Calculated properties

With DFT (r2SCAN), we obtain for YSc2N3 (C2/m) (+2% biaxial strain in the (100) plane) a lattice parameter along the a axis of 16.97 Å, a cell length b of 3.351 Å, a length of lattice vector c of 5.807 Å, a ρ_calc of 4.728 g cm⁻³, a mean NN distance of 2.312 Å and a smallest first-neighbour distance of nitrogen of 2.290 Å.

With PBE+D3(BJ), we obtain for Ga₄TeSeS₂ (P3m1) ((0001) in-plane biaxial strain of -1.6%) a lattice parameter along the a axis of 3.714 Å, a length of lattice vector c of 15.97 Å, a ρ_calc of 4.782 g cm⁻³, a mean NN distance of 2.437 Å, a smallest first-neighbour distance of selenium of 2.467 Å and a largest Se–ligand distance in the first coordination shell of 2.467 Å.

Calculations on InAl2PAs2 (Imm2) with DFT-PBE yield a lattice parameter along the a axis of 4.108 Å, a cell length b of 12.26 Å, a length of lattice vector c of 5.805 Å, a ρ_calc of 3.970 g cm⁻³, a mean NN distance of 2.446 Å and a smallest first-neighbour distance of phosphorus of 2.379 Å.

In experiments on AlAs (F-43m), a = 5.661 Å (cubic, 300 K) and the density is 3.76 g/cm³ (zincblende). With DFT-PBEsol, we obtain for AlAs a lattice parameter along the a axis of 5.682 Å, a ρ_calc of 3.690 g cm⁻³ and a mean NN distance of 2.460 Å.

Calculations on GeSi₃C₆ (Cm) ((001) in-plane biaxial strain of +2%) with DFT-PBE yield a lattice parameter along the a axis of 17.23 Å, a cell length b of 2.878 Å, a length of lattice vector c of 4.230 Å, a ρ_calc of 3.743 g cm⁻³, a mean NN distance of 1.736 Å and a smallest first-neighbour distance of germanium of 2.275 Å.

With DFT-PBEsol, we obtain for Al7N2P3As2 (Imm2) a lattice parameter along the a axis of 3.714 Å, a cell length b of 3.717 Å, a length of lattice vector c of 35.50 Å, a ρ_calc of 3.115 g cm⁻³ and a mean NN distance of 2.210 Å.

With DFT-PBE, we obtain for HfZr₄N₅ (R3̄m) (+3% [0001] uniaxial strain) a lattice parameter along the a axis of 3.210 Å, a length of lattice vector c of 41.01 Å, a ρ_calc of 8.350 g cm⁻³, a mean NN distance of 2.291 Å, a smallest first-neighbour distance of hafnium of 2.263 Å and a largest Hf–ligand distance in the first coordination shell of 2.263 Å.

Calculations on CsTlAs₂F₁₂ (P1̄) with DFT-PBE yield a lattice parameter along the a axis of 5.259 Å, a cell length b of 5.266 Å, a length of lattice vector c of 10.54 Å, a ρ_calc of 4.170 g cm⁻³, a mean NN distance of 1.947 Å and a smallest first-neighbour distance of thallium of 3.109 Å.

With DFT-PBE, we obtain for TaWN₂ (Pmm2) a lattice parameter along the a axis of 2.890 Å, a cell length b of 2.912 Å, a length of lattice vector c of 5.042 Å, a ρ_calc of 15.37 g cm⁻³ and a mean NN distance of 2.214 Å.

In the lab, unstrained PtSn (NiAs type, P63/mmc) shows a = 4.11 Å. In the lab, unstrained PtSn (niggliite, nickeline group, P63/mmc) shows a density of 13.18 g/cm³. With DFT (r2SCAN), we obtain for NiAs-type PtSn (P63/mmc) (-1% uniaxial strain along [0001]) a lattice parameter along the a axis of 4.153 Å, a length of lattice vector c of 5.426 Å, a ρ_calc of 12.86 g cm⁻³, a mean NN distance of 2.734 Å, a smallest first-neighbour distance of tin of 2.755 Å and a largest Sn–ligand distance in the first coordination shell of 2.755 Å.

Calculations on MgZnNI (R3m) (pressurized to 16 GPa) with DFT-PBE yield a lattice parameter along the a axis of 3.371 Å, a length of lattice vector c of 18.05 Å, a ρ_calc of 6.465 g cm⁻³, a mean NN distance of 2.317 Å, a smallest first-neighbour distance of zinc of 2.126 Å and a largest Zn–ligand distance in the first coordination shell of 2.126 Å.

When TiH2 (Fm-3m) is measured, a = 4.465 Å (diffraction) and the density is 3.752 g/cm³ (fcc). Calculations on delta-TiH2 (Fm-3m) with DFT-PBEsol yield a lattice parameter along the a axis of 4.376 Å, a ρ_calc of 3.954 g cm⁻³ and a mean NN distance of 1.895 Å.

Calculations on NbWAl10 (R-3) with DFT (r2SCAN) yield a lattice parameter along the a axis of 4.947 Å, a length of lattice vector c of 26.34 Å, a ρ_calc of 4.876 g cm⁻³, a mean NN distance of 2.711 Å, a smallest first-neighbour distance of aluminum of 2.704 Å and a largest Al–ligand distance in the first coordination shell of 2.919 Å.

With DFT-PBE, we obtain for Fe3Co2Pd (Cmmm) a lattice parameter along the a axis of 4.018 Å, a cell length b of 11.94 Å, a length of lattice vector c of 3.105 Å, a ρ_calc of 8.739 g cm⁻³ and a mean NN distance of 2.479 Å.

Calculations on Ni₂Al₅ (I4/mmm) (+2.4% [110] uniaxial strain) with DFT-PBEsol yield a lattice parameter along the a axis of 2.843 Å, a length of lattice vector c of 23.99 Å, a ρ_calc of 4.324 g cm⁻³, a mean NN distance of 2.563 Å, a smallest first-neighbour distance of aluminum of 2.440 Å and a largest Al–ligand distance in the first coordination shell of 2.918 Å.

Calculations on HfVN₂ (Pmmm) with DFT-PBE yield a lattice parameter along the a axis of 3.099 Å, a cell length b of 3.135 Å, a length of lattice vector c of 4.378 Å, a ρ_calc of 10.05 g cm⁻³, a mean NN distance of 2.189 Å and a smallest first-neighbour distance of nitrogen of 2.189 Å.

Calculations on Sc₃W₃Sb₂ (Amm2) (pressurized to 2 GPa) with DFT-PBE yield a lattice parameter along the a axis of 4.908 Å, a cell length b of 6.061 Å, a length of lattice vector c of 10.18 Å, a ρ_calc of 10.20 g cm⁻³, a mean NN distance of 2.820 Å and a mean distance between the Sb site and its first-shell neighbors of 3.100 Å.

Calculations on HfTaNb₂N₄ (P6̄m2) (P6̄m2-type order, 40% pairs of dissimilar atoms) with DFT-PBE yield a lattice parameter along the a axis of 3.013 Å, a length of lattice vector c of 11.16 Å, a ρ_calc of 11.38 g cm⁻³ and a mean NN distance of 2.214 Å.

Experimentally, TmNi2B2C (I4/mmm) has a = 3.494, c = 10.613 Å (298 K). Calculations on TmNi₂B₂C (I4/mmm) with DFT-PBE yield a lattice parameter along the a axis of 3.534 Å, a length of lattice vector c of 10.38 Å, a ρ_calc of 8.197 g cm⁻³, a mean NN distance of 1.855 Å, a smallest first-neighbour distance of nickel of 2.087 Å and a largest Ni–ligand distance in the first coordination shell of 2.087 Å.

Calculations on ZnHfP₂ (R3m) (pressurized to 1 GPa) with DFT-PBE yield a lattice parameter along the a axis of 4.040 Å, a length of lattice vector c of 19.23 Å, a ρ_calc of 5.604 g cm⁻³, a mean NN distance of 2.429 Å, a smallest first-neighbour distance of hafnium of 2.430 Å and a largest Hf–ligand distance in the first coordination shell of 2.529 Å.

As measured, CsPbI3 (Pm-3m) has a = 6.289 Å (cubic perovskite). With DFT-PBE, we obtain for cubic CsPbI₃ a lattice parameter along the a axis of 6.408 Å, a ρ_calc of 4.550 g cm⁻³ and a mean NN distance of 3.469 Å.

Calculations on Mo₃SnS₅Se₃ (P3m1) (-3% [112̄0] uniaxial strain) with PBE+D3(BJ) yield a lattice parameter along the a axis of 3.303 Å, a length of lattice vector c of 24.48 Å, a ρ_calc of 5.886 g cm⁻³, a mean NN distance of 2.475 Å, a smallest first-neighbour distance of selenium of 2.518 Å and a largest Se–ligand distance in the first coordination shell of 2.552 Å.

Calculations on Al₄P₂AsSb (Pmm2) with DFT-PBEsol yield a lattice parameter along the a axis of 4.026 Å, a cell length b of 8.060 Å, a length of lattice vector c of 5.682 Å, a ρ_calc of 3.301 g cm⁻³, a mean NN distance of 2.435 Å and a smallest first-neighbour distance of antimony of 2.597 Å.

Calculations on PtPd₅Si₃ (Amm2) with DFT-PBE yield a lattice parameter along the a axis of 3.575 Å, a cell length b of 11.21 Å, a length of lattice vector c of 6.527 Å, a ρ_calc of 10.31 g cm⁻³, a mean NN distance of 2.470 Å and a smallest first-neighbour distance of platinum of 2.406 Å.

With PBE+U, we obtain for Cs₄Cu₃NiF₁₂ (Im3̄m) a lattice parameter along the a axis of 8.514 Å.

When InSe (R3m) is measured, a = 4.002, c = 24.961 Å (gamma polytype, rhombohedral, X-ray diffraction) and the density is 5.53 g/cm³ (rhombohedral). Calculations on γ-InSe (R3m) with PBE+D3(BJ) yield a lattice parameter along the a axis of 4.037 Å, a length of lattice vector c of 24.91 Å, a ρ_calc of 5.492 g cm⁻³, a mean NN distance of 2.661 Å, a smallest first-neighbour distance of indium of 2.660 Å and a largest In–ligand distance in the first coordination shell of 2.793 Å.

With DFT-PBE, we obtain for Cd₄SSeTe₂ (Pm) (pressurized to 2 GPa) a lattice parameter along the a axis of 7.243 Å, a cell length b of 4.415 Å, a length of lattice vector c of 7.646 Å, a ρ_calc of 5.541 g cm⁻³, a mean NN distance of 2.639 Å and a smallest first-neighbour distance of cadmium of 2.537 Å.

Measurements on SrRuO3 (orthorhombic, Pnma) find a density of 6.484 g/cm³. With DFT-PBE, we obtain for SrRuO₃ (Cmcm) a lattice parameter along the a axis of 3.249 Å, a cell length b of 10.18 Å, a length of lattice vector c of 7.483 Å, a ρ_calc of 6.350 g cm⁻³, a mean NN distance of 2.116 Å and a minimum Ru–neighbor distance d_min of 1.961 Å.

As measured, CrB (Cmcm) has a = 2.96, b = 7.81, c = 2.94 Å (diffraction, on the paper's own axes) and a density of 6.1 g/cm³ (orthorhombic, 298 K). With DFT-PBEsol, we obtain for orthorhombic CrB a lattice parameter along the a axis of 2.892 Å, a cell length b of 7.774 Å, a length of lattice vector c of 2.894 Å, a ρ_calc of 6.411 g cm⁻³, a mean NN distance of 1.953 Å and a smallest first-neighbour distance of chromium of 2.139 Å.

Calculations on Y₄Fe₉Si₅ (R3m) with DFT-PBE yield a lattice parameter along the a axis of 5.150 Å and a length of lattice vector c of 34.57 Å.

With PBE+D3(BJ), we obtain for WSSe (P3̄m1) (+1.5% [112̄0] uniaxial strain) a lattice parameter along the a axis of 3.221 Å, a length of lattice vector c of 12.44 Å, a ρ_calc of 8.681 g cm⁻³, a mean NN distance of 2.449 Å, a smallest first-neighbour distance of sulfur of 2.409 Å and a largest S–ligand distance in the first coordination shell of 2.421 Å.

Calculations on NiBi₂O₄ (P4₂/mbc) with PBE+U yield a lattice parameter along the a axis of 8.513 Å and a length of lattice vector c of 6.377 Å.